{"formula": "Li1 Na2 S3", "sg": "Amm2", "xc": "HSE06@PBE", "computed bandgap energy [eV]": 1.62}
{"formula": "Cu4 O1 S1", "sg": "P-43m", "case": "+1% uniaxial strain along [111]", "xc": "GGA-PBEsol", "remark": "doubtful", "mean high-frequency relative permittivity": 9.955, "zero-frequency electronic refractive index (directional average)": 3.155}
{"formula": "1T-HfS2", "sg": "P-3m1", "case": "-3% biaxial strain in the (0001) plane", "xc": "GGA-PBE", "computed bandgap energy [eV]": 0.53, "measured": "unstrained HfS2 (P-3m1): band gap 1.9 eV"}
{"formula": "NiAs-type barium oxide", "sg": "P63/mmc", "xc": "GGA-PBE", "computed minimum direct energy gap [eV]": 2.559, "measured": "BaO (NaCl type, Fm-3m): smallest direct gap 3.98 eV (single crystal, 2 K, direct gap at X point)"}
{"formula": "Co1 H2 O2", "sg": "P-3m1", "xc": "r²SCAN+rVV10", "remark": "doubtful: the average over energy may be far from the value at the Fermi level itself, and can even change the other way", "density of electronic states g(E) within roughly 0.2 eV on either side of the Fermi level [states/eV per atom]": 1.021}
{"formula": "Ge2 Mo1 Si2 W1", "sg": "Amm2", "xc": "PET-OMAD-S (machine-learned potential)", "K_0 [GPa]": 194}
{"formula": "mercuric sulfate", "sg": "F-43m", "xc": "PBE+D3(BJ)", "mean atomic volume [A^3/atom]": 25.3, "measured": "HgSO4 (Pmn21): volume 12.59 Å³/atom (diffraction)"}
{"formula": "C2 Hf2 N3 Ti3", "sg": "I4/mmm", "case": "+1.6% biaxial strain in the (001) plane", "xc": "optB86b-vdW", "density of electronic states g(E) within roughly 0.2 eV on either side of the Fermi level [states/eV per atom]": 0.370, "strain energy [meV/atom]": 9.361, "average in-plane stress (tensile positive) [GPa]": 8.827}
{"formula": "Ba2ScTaO6", "sg": "Pmm2", "case": "+1.5% uniaxial strain along [100]", "xc": "GGA-PBEsol", "m_e* [m0]": 0.45}
{"formula": "Rb2CaSnIBr5", "sg": "Pmmm", "xc": "GGA-PBEsol", "hole effective mass m_h* harmonically averaged over directions [m0]": 0.137}
{"formula": "silver(III) oxide", "sg": "Pn-3m", "xc": "HSE", "computed bandgap energy [eV]": 0.00}
{"formula": "Co", "sg": "I4/mmm", "xc": "GGA-PBEsol", "mean atomic volume [A^3/atom]": 10.5, "measured": "Co (Fm-3m): volume 11.13 Å³/atom (291 K, diffraction)"}
{"formula": "Re1 S4 Zr1", "sg": "P-6m2", "case": "-1% biaxial strain in the (0001) plane", "xc": "PBE+D3(BJ)", "computed bandgap energy [eV]": 0.00}
{"formula": "Cd4 S1 Se1 Te2", "sg": "P3m1", "case": "+0.75% biaxial strain in the (0001) plane", "xc": "r²SCAN", "mean atomic volume [A^3/atom]": 31.3}
{"formula": "rubidium bromide", "sg": "Pm-3m", "case": "-2% biaxial strain in the (001) plane", "xc": "HSE06@PBE", "computed bandgap energy [eV]": 5.70, "measured": "unstrained RbBr (Fm-3m): band gap 7.5 eV (at an uncertain temperature)"}
{"formula": "Ni3 Pb2 S2", "sg": "R-3m", "case": "+1% biaxial strain in the (0001) plane", "xc": "GGA-PBEsol", "mean atomic volume [A^3/atom]": 17.4, "measured": "unstrained Ni3 Pb2 S2 (R-3m): volume 17.51 Å³/atom (diffraction)"}